Task: estimate the the study of a defect (r2SCAN, against HSE06's band edges, with one trapped carrier's self-interaction removed) result for Na on Mg's site in LiMg3AlTe5 (C222).
Answer: defect's formation energy in mid-gap, under the growth that favours it 0.37 eV

Task: estimate the r2SCAN result for Ga2Ir2La (#129).
Answer: bulk modulus 144 GPa

Q: What does r2SCAN give for WCo2N3 (#36)?
A: The volume is 11.3 Å³ per atom.

Task: estimate the r2SCAN+rVV10 result for SnVO7P (#2).
Answer: net magnetic moment 0.00 μB per atom

Q: What does r2SCAN give for Ru2Nb2Ti3(21-37) (#166)?
A: The work function is 3.71 eV.

Task: estimate the r2SCAN result for Ta7HfCu8O24(0 1 0) (#3).
Answer: surface energy 0.95 J/m²

Task: estimate the r2SCAN result for Zr3Si2AsSe3 (#59).
Answer: formation energy -1.21 eV per atom

Q: What does r2SCAN give for GaHg2Ta4C2 (#194)?
A: The volume is 15.6 Å³ per atom.

Task: estimate the r2SCAN+U result for FeK2GeSi2O9 (#11).
Answer: volume 13.1 Å³ per atom

Task: estimate the r2SCAN+rVV10 result for HgMg3BaTe5 (#198).
Answer: volume 34.8 Å³ per atom

Q: What does r2SCAN give for TlCdHgNbZr4B8 (#156)?
A: The net magnetic moment is 0.00 μB per atom.

Task: estimate the HSE06 result for Cd2O4C (#62).
Answer: calculated band gap 3.29 eV

Task: estimate the r2SCAN result for OsMoB4 (#62).
Answer: net magnetic moment 0.00 μB per atom

Q: What does DD-r2SCANH with spin-orbit coupling give for SnAg2RaS4 (#23)?
A: The excess of the least direct gap over the band gap by DD-r2SCANH is 0.57 eV.

Task: estimate the r2SCAN+rVV10 result for Ga4Be4SbAs3Te4(1 1 0) (#17).
Answer: surface energy 0.66 J/m²

Q: What does r2SCAN+rVV10 give for Ag2Lu5Sb (#140)?
A: The net magnetic moment is 0.00 μB per atom.

Q: What does r2SCAN+rVV10 give for Al2MgSiSb4 (#82)?
A: The formation energy is -0.14 eV per atom.

Q: What does r2SCAN give for InYO3(21-30) (#185)?
A: The surface energy is 1.18 J/m².

Q: What does r2SCAN, harmonic give for Zr2RbN3 (#164)?
A: The lowest optical phonon at Γ (negative if imaginary) by r2SCAN is 70 cm⁻¹, the highest phonon at Γ without the LO shift by r2SCAN is 619 cm⁻¹, the lowest phonon among the waves that double the cell (negative if imaginary) by r2SCAN is 40 cm⁻¹, the most imaginary phonon (negative, or 0 if there is none) by r2SCAN is 0 cm⁻¹, the top of the phonon spectrum by r2SCAN is 657 cm⁻¹ and the mean phonon frequency by r2SCAN is 321 cm⁻¹.

Task: estimate the r2SCAN result for Nb3ZrC4(01-18) (#166).
Answer: surface energy 1.60 J/m²

Q: What does HSE06 give for zinc-blende ZnS?
A: The calculated band gap is 3.37 eV.
As measured, it has a band gap of 3.7 eV (295 K, optical transmission).

Q: What does r2SCAN give for GaMoGe (#43)?
A: The net magnetic moment is 0.00 μB per atom.

Task: estimate the r2SCAN result for Y2VO8As (#119).
Answer: density 4.52 g/cm³, energy above competing phases 0 meV/atom and cohesive energy 6.17 eV/atom

Q: What does r2SCAN give for Ga2Co (#123)?
A: The net magnetic moment is 0.02 μB per atom.

Task: estimate the r2SCAN result for Au5Ba2Cs (#63).
Answer: volume 30.5 Å³ per atom

Q: What does PBEsol give for orthorhombic NiGe (#62)?
A: The formation energy is -0.37 eV per atom.

Task: estimate the DD-RSH-CAM with spin-orbit coupling result for scheelite-type ReRbO4.
Answer: calculated band gap 8.39 eV

Q: What does RPBE give for ordered Ga0.25Al0.75As(1 0 0) (#215)?
A: The adsorption energy of N by RPBE is 0.96 eV.

Q: What does G0W0 with spin-orbit coupling give for Zn2MgS3 (#36)?
A: The calculated band gap is 4.32 eV.

Task: estimate the r2SCAN result for AlGaMgO4(0 0 1) (#74).
Answer: surface energy 1.69 J/m²

Q: What does r2SCAN+rVV10 give for LaI2Br(0 0 1) (#63)?
A: The surface energy is 0.16 J/m².

Task: estimate the r2SCAN result for Bi4Ti9O18 (P-1).
Answer: density 5.12 g/cm³, cohesive energy 6.12 eV/atom and states at Fermi level 0.198 per eV per atom